DFT results

Q: What does HSE06@PBE give for AlAsS$_2$Se$_2$ in No. 81 (-1% strain applied along the [110] axis)?
A: The theoretical minimum direct band gap is 1.965 eV.

Task: estimate the GFN1-xTB (tight binding) result for CSi$_3$ in No. 115.
Answer: average volume per atom 16.0 Å³ per atom

Q: What does MACE-MPA-0 (machine-learned potential) give for Sc3Ta3Al2N2 in Amm2 (+3% uniaxial strain along [100])?
A: The ΔE vs. the undeformed cell is 6.387 meV per atom and the stress along the uniaxial loading direction (positive for tension) is 4.318 GPa.

Q: What does DFT (LDA) give for HInO2 in Pmn21?
A: The theoretical minimum direct band gap is 2.142 eV.
As measured, it has an optical gap of 3.7 eV (at an unstated temperature, by diffuse reflectance, on a powder).

Q: What does DFT-PBE give for Pb3S2Se in I4/mmm?
A: The average volume per atom is 28.0 Å³ per atom.

Task: estimate the DFT-PBE result for CSi$_3$O$_8$ in No. 65.
Answer: theoretical density 3.995 g cm⁻³, mean distance to the closest neighbouring atom 1.689 Å, lattice parameter along the a axis 5.973 Å, b-axis lattice constant 6.029 Å, c lattice constant 5.176 Å and mean distance between the carbon site and the 6 closest atoms 1.704 Å

Task: estimate the DFT-PBE result for Hg$_2$SSe in No. 115 (+0.5% (001) biaxial strain).
Answer: ΔE vs. the undeformed cell 0.163 meV per atom and mean biaxial stress (tension positive) 0.179 GPa

Task: estimate the DFT-PBE result for SrCaCo$_2$O$_5$ in No. 47 (remark: doubtful: it includes the strain energy of another functional's geometry).
Answer: enthalpy of formation -1.76 eV/atom

Task: estimate the DFT-PBEsol result for Ag2Li3F5 in I4/mmm (at 4.5 GPa) (remark: doubtful).
Answer: DOS near E$_F$ (about ±0.2 eV) 0.225 states/eV per atom

Task: estimate the DFT-PBE result for MnFe$_3$ in No. 187.
Answer: DOS near E$_F$ (about ±0.2 eV) 1.189 states/eV per atom and mean Fermi velocity ⟨v$_F$⟩ 3.239 10⁵ m/s

Task: estimate the DFT (r2SCAN) result for B2 NiSi in No. 221.
Answer: average volume per atom 11.0 Å³ per atom
In experiments on NiSi (Pnma), the volume is 12.15 Å³/atom (diffraction).

Task: estimate the DFT (LDA) result for Al$_3$B$_5$N$_8$ in No. 6.
Answer: average volume per atom 10.3 Å³ per atom

Q: What does DFT-PBE give for LaScF$_6$ in No. 10 (remark: doubtful)?
A: The average electron effective mass is 4.06 m₀.

Task: estimate the SevenNet-l3i5 (machine-learned potential) result for GaInAsSb in No. 156.
Answer: bulk modulus 42 GPa

Task: estimate the DFT-PBEsol result for AlN in P63/mmc (started as NiAs type).
Answer: static relative permittivity 18.1
In experiments on AlN (wurtzite, P63mc), the static permittivity is 9.14 (average).

Task: estimate the DFT (r2SCAN) result for α-cristobalite SiO$_2$ in No. 92.
Answer: lattice parameter along the a axis 4.990 Å, c lattice constant 6.932 Å, theoretical density 2.312 g cm⁻³, mean distance to the closest neighbouring atom 1.612 Å and shortest interatomic distance involving Si 1.612 Å
When it is measured, a = 4.973, c = 6.926 Å (α-cristobalite) and the density is 2.3 g/cm³ (cristobalite, listed as specific gravity).

Q: What does DFT-PBEsol give for BaPbTi$_2$O$_6$ in No. 123 (in the BaPbHf$_2$O$_6$ lattice)?
A: The theoretical minimum direct band gap is 1.738 eV.

Q: What does DFT (LDA) give for Hg$_4$S$_3$Te in No. 115 (P$\bar{4}$m2 ordering)?
A: The average volume per atom is 26.9 Å³ per atom.

Q: What does DFT-PBE give for PbI2 in P42/mnm?
A: The average high-frequency dielectric constant is 6.256 and the orientationally averaged refractive index in the long-wavelength limit is 2.501.
When PbI2 (2H, P-3m1) is measured, the electronic permittivity is 6.1 (in the basal plane). When PbI2 (P-3m1) is measured, the refractive index is 2.7.

Task: estimate the WC result for half-Heusler ScNiSb.
Answer: average volume per atom 18.4 Å³ per atom

Task: estimate the PET-OMAD-S+D3(BJ) (machine-learned potential) result for 33R-SiC in R3m (+0.8% uniaxial strain along [0001]).
Answer: average volume per atom 10.2 Å³ per atom
In experiments on unstrained SiC (P3m1), the volume is 10.34 Å³/atom (diffraction).

Task: estimate the PET-OMat-S (machine-learned potential) result for Re$_6$InGeC$_2$ in No. 123.
Answer: lowest zone-center optical phonon frequency (negative if imaginary) -118.1 1/cm

Q: What does DFT (r2SCAN) give for ZnPtO$_3$ in No. 63 (at 2 gigapascals)?
A: The lattice parameter along the a axis is 3.043 Å, the b-axis lattice constant is 9.499 Å, the c lattice constant is 7.060 Å, the theoretical density is 10.04 g cm⁻³, the mean distance to the closest neighbouring atom is 2.019 Å and the minimum distance from Zn to its nearest neighbors is 2.031 Å.

Q: What does PET-MAD-S 1.6 (machine-learned potential) give for Pb$_3$C$_2$Ge in No. 119?
A: The enthalpy of formation is 0.72 eV/atom.